Calculated properties

PBE+D3(BJ) gives InGaSe2 (space group #164) a lattice constant a of 3.893 Å, a lattice constant c of 16.41 Å, a density of 5.280 g/cm³, a mean distance to the nearest neighbour of 2.571 Å and a mean spacing of the layers of 8.205 Å.

rev-vdW-DF2 predicts that Sb substituting for S (site 1 of 4) in Nb2WMoS8 (space group P-6m2) (1 in 24) has a lattice constant a of 3.226 Å, a lattice constant c of 25.02 Å, a mean distance from the doped site to its 3 nearest neighbours of 2.967 Å and a change in volume per atom of 1.395 %.

DFT-PBEsol predicts that InAlP2 (space group P3m1) has a lattice constant a of 4.001 Å and a lattice constant c of 6.580 Å.

DFT-PBEsol predicts that SnGeSi (space group P3m1) has a lattice constant a of 4.141 Å and a lattice constant c of 20.55 Å.

DFT-PBEsol predicts that Pb at the Sb position in a sheet of BiSbTe3 (1 in 4) has a lattice constant a of 4.296 Å, a lattice constant b of 7.439 Å, a height between the outermost atoms of 7.544 Å, a mean distance from the doped site to its 6 nearest neighbours of 3.167 Å and a change in area per atom of 0.187 %.

r2SCAN+D3(BJ) gives vanadium at the W position (site 3 of 4) in W4S5Se3 (space group #6) (25% V) a lattice constant a of 5.580 Å, a lattice constant b of 3.218 Å, a lattice constant c of 12.53 Å, a mean distance from the doped site to its 6 nearest neighbours of 2.400 Å and a change in volume per atom of -1.234 %.

DFT (r2SCAN) predicts that marcasite-type FeSe2 has a lattice constant a of 4.782 Å, a lattice constant b of 5.759 Å and a lattice constant c of 3.583 Å. Experimentally, it has a = 4.783, b = 5.777, c = 3.579 Å (50 K, diffraction, on the paper's own axes).

DFT-PBEsol gives Ba3Sr3P4O16 (space group #12) a lattice constant a of 14.00 Å, a lattice constant b of 5.500 Å, a lattice constant c of 9.469 Å and a β of the conventional cell of 103.5 °.

rev-vdW-DF2 predicts that Ge2TeSe (space group #26) has a lattice constant a of 4.080 Å, a lattice constant b of 4.411 Å, a lattice constant c of 11.59 Å, a density of 5.602 g/cm³, a mean distance to the nearest neighbour of 2.639 Å and a mean spacing of the layers of 5.795 Å.

DFT-PBE predicts that Si7Ge4Sn3 (space group Cm) has a lattice constant a of 17.90 Å, a lattice constant b of 4.093 Å, a lattice constant c of 10.04 Å, a density of 4.115 g/cm³, a mean distance to the nearest neighbour of 2.449 Å and a β of the conventional cell of 112.3 °.

DFT (r2SCAN) predicts that AlCu (space group #123) has a lattice constant a of 2.839 Å and a lattice constant c of 3.223 Å.

DFT (r2SCAN) gives ScGaAlInO6 (space group #146) a lattice constant a of 5.159 Å and a lattice constant c of 13.54 Å.